1. CdZn2S2Se (P3m1): PBEsol volume 22.0 Å³/atom
2. PbAl₂ZrO₆ (I4̄2m, #121): MACE-MPA-0 (machine-learned potential) volume 10.8 Å³/atom
3. rocksalt tin telluride: r²SCAN volume 32.1 Å³/atom; vs experiment: volume 31.45 Å³/atom (diffraction)
4. MoN (molybdenum mononitride) (P6₃/mmc, #194), (0001)-plane biaxial strain: -0.8%: PBEsol volume 9.7 Å³/atom; vs experiment: unstrained MoN (P63mc): volume 10.01 Å³/atom (diffraction)
5. AuCu₂AsSe₄ (P4̄2m, #111): PET-MAD-S 1.6 (machine-learned potential) volume 22.9 Å³/atom
6. W₄S₇Se (Pm, #6), (001)-plane biaxial strain: -2.4%: MACE-MPA-0+D3(BJ) (machine-learned potential) volume 17.5 Å³/atom
7. zincblende cadmium sulfide: PBE+D3 volume 25.1 Å³/atom; vs experiment: volume 24.81 Å³/atom (diffraction)
8. Ga₄AlN₅ (I4̄m2, #119): LDA volume 11.0 Å³/atom
9. K₂AgAlCl₆ (Fm3̄m, #225): PBE volume 26.1 Å³/atom
10. HfTiCN (R3m): PBE volume 11.1 Å³/atom
11. rhombohedral barium titanate: PBEsol volume 12.9 Å³/atom; vs experiment: volume 12.84 Å³/atom (diffraction)
12. C15 LaNi₂ (Fd3̄m, #227), (111)-plane biaxial strain: +1.5%: PBEsol volume 16.0 Å³/atom; vs experiment: unstrained LaNi2 (Fd-3m): volume 16.56 Å³/atom (diffraction)
13. WO₃ (tungsten trioxide) (P4̄2₁m, #113), pressurized to 8 GPa: r²SCAN volume 13.5 Å³/atom; vs experiment: WO3 (P21/c) at ambient pressure: volume 13.24 Å³/atom (diffraction)
14. In₃As₂Sb (P3m1, #156): PBE+D3(BJ) volume 30.4 Å³/atom
15. Sn₃S₂Se (P3̄m1, #164): PBE volume 25.9 Å³/atom
16. Cu₃BrI₂ (Cc, #9): PBE volume 26.5 Å³/atom
17. InFeNP (Pmm2, #25), (001)-plane biaxial strain: -3%: PBEsol volume 14.8 Å³/atom
18. B20 NiSi (P213): MACE-MPA-0 (machine-learned potential) volume 11.2 Å³/atom; vs experiment: NiSi (Pnma): volume 12.09 Å³/atom (diffraction)
19. TaNbO₅ (I4mm, #107), pressurized to 4 GPa: PBEsol volume 18.3 Å³/atom
20. Cu2ZnSnO4 (P-3m1), at 8 GPa: LDA volume 11.9 Å³/atom
21. Hg₄Se₃Te (P3m1, #156): Stillinger-Weber (force field) volume 29.5 Å³/atom
22. Pt8Bi2Te (P4/mmm), at 4.5 GPa: PBEsol volume 17.6 Å³/atom
23. Ga₂AlInN₂As₂ (P3m1, #156): RPBE+D3 volume 18.3 Å³/atom
24. WPb2 (P6222), -2% biaxial strain in the (0001) plane: PBEsol volume 21.2 Å³/atom